glaserite-type thallium molybdate (P-3m1)
functional: HSE06
computed bandgap: 4.07 eV

radium indium phosphide (RaIn2P2) (P63/mmc)
functional: a fit to the RPA's screening (on r2SCAN's bands)
inverse range of the dielectric screening: 1.19 Å⁻¹

thallium copper tantalum sulfide (Tl3Cu3Ta2S8) (C2)
functional: r2SCAN
ΔH_f: -0.79 eV per atom

Sc2AsSe (C2/m)
functional: r2SCAN
volume per atom: 20.5 Å^3/atom

molybdenum aluminum silicide (Mo3Al2Si4) (C2)
functional: r2SCAN
root-mean-square band velocity at E_F: 2.66 10⁵ m/s
ω_p,a: 1.95 eV
plasma frequency ω_p along b: 2.20 eV
plasma frequency along the c axis: 3.51 eV

bismuth gallium selenide (BiGaSe3) (P21/m)
functional: r2SCAN
modulus of elasticity in shear: 9 GPa
Young modulus: 23 GPa

gallium chromium fluoride (GaCrF6) (R-3)
functional: r2SCAN+U
modulus of elasticity in shear: 48 GPa
Young modulus: 105 GPa

Mg-Fe-Rh compound Mg4FeRh5 (P4/mmm)
functional: r2SCAN
width of the hyperbolic energy window: 0.00 eV
chroma C*: 1
L* value: 79
a* (CIE 1976 L*a*b*): 1
CIELAB b*: 0.0
lowest of the three principal plasma energies: 4.07 eV

Pb15TiO17 (Pmm2)
functional: a fit to the RPA's screening (on r2SCAN's bands)
inverse range of the dielectric screening: 1.22 Å⁻¹

mercury tungsten oxide (Hg3WO6) (P-1)
functional: HSE06
computed bandgap: 1.91 eV

CdZnGe2P4 (I-4)
functional: full matrix elements in PBEsol, on HSE06's bands
μ_h from full matrix elements: 290 cm²/(V s)

lithium yttrium aluminum oxide (LiY2AlO) (P4/mmm), temperature: 300, mass of: Li, mass: 28.0
functional: Boltzmann equation in r2SCAN, with Li's mass set to 28
remark: without scattering by electrons; metallic, and in good metals electrons carry most of the heat; the lattice part leaves out scattering by electrons, so may be too high
phonon thermal conductivity along the b axis at T = 300 K from r²SCAN Boltzmann transport calculations with the mass of one atomic species modified: 8.64 W m-1 K-1
κ_L along c at 300 K (r2SCAN BTE, mass of one atomic species changed): 7.07 W m-1 K-1

BiTe (P-3m1)
functional: PBEsol
volume per atom: 33.6 Å^3/atom
measured: volume = 33.89 Å³/atom (diffraction)

V-Co compound VCo (Pm-3m), (211) facet
functional: r2SCAN
surface energy per unit area: 3.04 J/m2

Dy2Te4O11 (C2/c), (101) surface
functional: r2SCAN
surface energy per unit area: 0.38 J/m2

lanthanum mercury oxide (La3HgO2) (Immm)
functional: r2SCAN
ΔH_f: -2.26 eV per atom

Rb-Sn compound RbSn3 (P63/mmc)
functional: r2SCAN
magnetic moment per atom: 0.00 μB per atom

Sr6CdHf(BO3)6 (R-3), element: Sr
functional: r2SCAN, harmonic
lowest zone-center optical phonon frequency from r2SCAN (imaginary modes shown as negative): 81 cm-1
highest zone-centre mode frequency from r²SCAN, neglecting LO–TO splitting: 1339 cm-1
minimum r2SCAN phonon frequency at cell-doubling zone-boundary points (negative if imaginary): 55 cm-1
r²SCAN minimum phonon frequency (negative if imaginary, otherwise set to 0): 0 cm-1
highest frequency in the r²SCAN phonon dispersion: 1372 cm-1
r2SCAN phonon frequency averaged over all modes: 463 cm-1

cadmium selenide (P3221)
functional: strained cells' levels (r2SCAN, without spin-orbit coupling)
electron DP constant: 4.1 eV

Sc-Mg-Ni compound ScMg2Ni (Cmcm)
functional: r2SCAN
ΔH_f: -0.17 eV per atom

Sc5SiTe5 (C2/m)
functional: r2SCAN+rVV10, with independent particles
extinction coefficient k of the film at 365 nm: 1.84
film refractive index at 365 nm: 2.64

trigonal GST-147
functional: optB86b-vdW
ΔH_f: -0.12 eV per atom
measured: formation enthalpy = -135.32 kJ/mol (layered tetradymite-like, 298 K, silver-saturated, extrapolated from 455-505 K, EMF of galvanic cells)

lutetium molybdenum antimonide (Lu6MoSb2) (P-62m)
functional: r2SCAN
ΔH_f: -0.60 eV per atom

AgAsS2 (Pnma)
functional: HSE06+D3
computed bandgap: 1.88 eV
measured: AgAsS2 (phase not stated): band gap = 1.95 eV

3R-silver indium oxide
functional: r2SCANh
magnetic moment per atom: 0.00 μB per atom

ordered Sr0.5Ca0.5P (P-62m), temperature: 300, grain: 20, mass of: Sr, mass: 40.1
functional: Boltzmann equation in r2SCAN, with Sr's mass set to 40.1
mean phonon thermal conductivity κ_ph for 20 nm grains at 300 K from the Boltzmann transport equation with r2SCAN force constants and an altered mass for one atomic species: 3.53 W m-1 K-1

yttrium silver telluride (YAgTe2) (P-421m)
functional: r2SCANh, of the electrons alone, at long wavelengths
Δn: 0.137
refractive index: 2.968

stannite CuZn2GaSe4 (I-42m)
functional: HSE06
computed bandgap: 1.76 eV

magnesium cadmium zinc telluride (Mg2CdZn2Te5) (I-4m2)
functional: DD-r2SCANH with spin-orbit coupling
lowest direct band-to-band transition energy minus band gap in DD-r2SCANH: 0.00 eV

Sr6BiAl(BO3)6 (R-3)
functional: r2SCAN
ion-clamped dielectric constant: 3.18
lowest optical phonon frequency at Γ: 83 cm-1
highest optical phonon frequency for q → 0 including the nonanalytic term: 1354 cm-1
average frequency ω_avg of the polar lattice vibrations: 166 cm-1

lithium scandium oxide (Li3ScO3) (R-3)
functional: r2SCAN
volume per atom: 9.5 Å^3/atom

tetragonal Pt3Al (P4/mbm)
functional: r2SCAN
mass per unit volume: 17.23 g/cm^3
formation energy with respect to competing phases: -36 meV atom⁻¹
cohesion energy: 5.89 eV per atom
DOS at E_F: 0.51 per eV per atom
measured: Pt3Al (phase not stated): density = 17.453 g/cm³ (X-ray)